DFT results

| Formula | Symmetry | Case | expt. | Functional | Remark | Cell volume per atom [Å³/atom] |
|---|---|---|---|---|---|---|
| TiCs2Br4I2 | Immm | - | - | r²SCAN | - | 38 |
| Cu6SnMoS8 | F-43m | at 6 GPa | - | HSE | - | 18 |
| rock-salt SrO | Fm-3m | - | volume 17.01 Å³/atom (diffraction) | r²SCAN | - | 17 |
| In5Zn2Hf4 | P2/m | - | - | SevenNet-l3i5 (machine-learned potential) | - | 21 |
| NiFe2B2 | P4/mbm | - | - | DFT-LDA | doubtful | 8 |
| Pb2Sr3Ba3SbGe3 | C2 | - | - | HSE12s+SOC | - | 35 |
| Sr2TeSeV4O16 | C2/m | at 3 GPa | - | r²SCAN | - | 14 |
| AuHf4GeC2 | P-6m2 | biaxially strained by +3% in the (0001) plane | - | HSE | - | 17 |
| Al3GaZn2O8 | Cm | - | - | MACE-MPA-0 (machine-learned potential) | - | 10 |
| GaB2P3 | Imm2 | - | - | GGA-PBEsol | - | 14 |
| Li2Si3O7 | Pbcm | -0.8% uniaxial strain along [100] | unstrained Li2Si3O7 (Pbcm): volume 11.95 Å³/atom (298 K, diffraction) | GGA-PBEsol | - | 12 |
| SbSO | I4/mmm | at 2 GPa | - | HSE | - | 17 |
| Nb3V2W3 | Immm | - | - | SOGGA | - | 16 |
| CrNbHfN3 | C2/c | - | - | GGA-PBEsol | - | 10 |
| Sn3Si3C4Ge2 | Pmm2 | - | - | BEEF-vdW | - | 17 |
| C6H18SSi2 | C2/c | at 2 GPa | C6H18SSi2 (C2/c) at ambient pressure: volume 10.43 Å³/atom (100 K, diffraction) | PET-MAD-S 1.6+D3(BJ) (machine-learned potential) | - | 8 |